DFT results

SevenNet-0 (machine-learned potential) predicts that YNbN₂ (yttrium niobium nitride) (Pnma, no. 62) has a volume of 12.9 Å³/atom.
DFT (r2SCAN) predicts that U2OsAl3 (P63/mmc) (remark: doubtful) has a volume of 18.8 Å³/atom.
DFT (r2SCAN) gives SrSnO₃ (strontium tin oxide) (R3̄c, no. 167) a volume of 13.3 Å³/atom. As measured, SrSnO3 (Pnma) has a volume of 13.07 Å³/atom (diffraction).
DFT (PBEsol) gives Ag₃ZnIn₈ intermetallic (Pm3̄m, no. 221) a volume of 23.2 Å³/atom.
PET-OMat-S (machine-learned potential) predicts that ZrSc2Ir6Co3 (C2/m) has a volume of 14.6 Å³/atom.
rVV10 gives Ir2I5Br (Cm) a volume of 32.6 Å³/atom.
DFT (r2SCAN) gives ScBiO₃ (scandium bismuth oxide) (Pnma, no. 62) a volume of 13.1 Å³/atom. When ScBiO3 (C2) is measured, the volume is 13.73 Å³/atom (diffraction).
DFT (PBEsol) gives CaTaNb₂O₈ (calcium tantalum niobium oxide) (Cm, no. 8) a volume of 14.2 Å³/atom.
PET-OMAD-S (machine-learned potential) gives Ge₃Si₂C (P3m1, no. 156) a volume of 18.1 Å³/atom.
DFT (PBEsol) gives SrIn₅ intermetallic (Cmmm, no. 65) a volume of 26.7 Å³/atom.
DFT (r2SCAN) predicts that Zr₃Nb₃GeSi₂ (P6̄2m, no. 189) has a volume of 18.4 Å³/atom.
r2SCAN+rVV10 gives CsYMnBr₆ (cesium yttrium manganese bromide) (P312, no. 149) a volume of 38.5 Å³/atom.
DFT (PBEsol) gives TiGeSe₄ (I4₁/a, no. 88) a volume of 21.0 Å³/atom.
SevenNet-l3i5 (machine-learned potential) predicts that Sr₂Rh intermetallic (Fm3̄m, no. 225) has a volume of 33.2 Å³/atom.
hybrid DFT (HSE06) predicts that Hf2MoC2N (Imm2) has a volume of 11.4 Å³/atom.
DFT (r2SCAN) gives Cu₂Fe₃Al₃ intermetallic (Immm, no. 71) (remark: doubtful: it relaxed to a cell whose proportions differ from the given one's by over 8%) a volume of 12.5 Å³/atom.